HSE06 predicts that Ca2Ga2O5 [Pbca] has a volume of 12.8 Å³/atom.
vdW-DF-cx gives SbTe2Se6 [C2/m] a volume of 26.5 Å³/atom.
HSE06 gives LiNbO3-type MgSnO3 a volume of 11.1 Å³/atom.
r²SCANh gives Ag2ZnGeTe4 [I-4, no. 82] a volume of 30.4 Å³/atom.
Measurements on Co3Al2Si3O12 (Ia-3d) find a volume of 9.41 Å³/atom (diffraction). r²SCAN+U predicts that Co3Al2Si3O12 [Ia-3d, no. 230] has a volume of 9.4 Å³/atom.
r2SCAN predicts that Ca3La3Au4 [Amm2] has a volume of 28.6 Å³/atom.
r²SCAN+rVV10 gives Ba3Ag2Au3 [Cmcm, no. 63] a volume of 28.5 Å³/atom.
r2SCAN predicts that Sr6HfSe8 [Fm-3m] has a volume of 31.6 Å³/atom.
HSE06 predicts that SrZn2P2 [P-3m1, no. 164] has a volume of 20.7 Å³/atom.
r2SCAN predicts that Gd7Ni2Te2 [Imm2, no. 44] has a volume of 27.4 Å³/atom.
Experimentally, K2GeTe4 (P21/c) has a volume of 37.42 Å³/atom (diffraction). HSE06 predicts that K2GeTe4 [P21/c, no. 14] has a volume of 39.5 Å³/atom.
r²SCAN+rVV10 gives RbSrNb2O6 [P4/mmm, no. 123] a volume of 13.1 Å³/atom.
In experiments on LaZn5 (P6/mmm), the volume is 18.36 Å³/atom (296 K, diffraction). r2SCAN predicts that LaZn5 [P6/mmm] has a volume of 17.8 Å³/atom.
r2SCAN predicts that Hf5Ru3 [P4/mmm] has a volume of 17.9 Å³/atom.
r2SCAN gives Nb2MoOs [F-43m] a volume of 16.2 Å³/atom.
r²SCAN+rVV10 predicts that InAl4Sb5 [Imm2, no. 44] has a volume of 30.2 Å³/atom.
r²SCAN+rVV10 gives BiSb2S3 [P-3m1, no. 164] a volume of 26.4 Å³/atom.
r2SCAN predicts that CuIn3P2Se2 [P-4m2, no. 115] has a volume of 25.1 Å³/atom.
vdW-DF3-opt2 gives ZrSnTe4 [Cmc21, no. 36] a volume of 31.3 Å³/atom.
r²SCAN+rVV10 predicts that Hf2Ti2C3 [C2/m, no. 12] has a volume of 12.9 Å³/atom.
r2SCAN gives Hf2N2S [Immm, no. 71] a volume of 16.6 Å³/atom.
r2SCAN gives V3MoO6 [R32, no. 155] a volume of 10.2 Å³/atom.
r2SCAN gives Zn2GeSiN4 [P21, no. 4] a volume of 10.8 Å³/atom.
As measured, LaRuSi (P4/nmm) has a volume of 20.92 Å³/atom (diffraction). r²SCAN+rVV10 gives LaRuSi [P4/nmm, no. 129] a volume of 21.2 Å³/atom.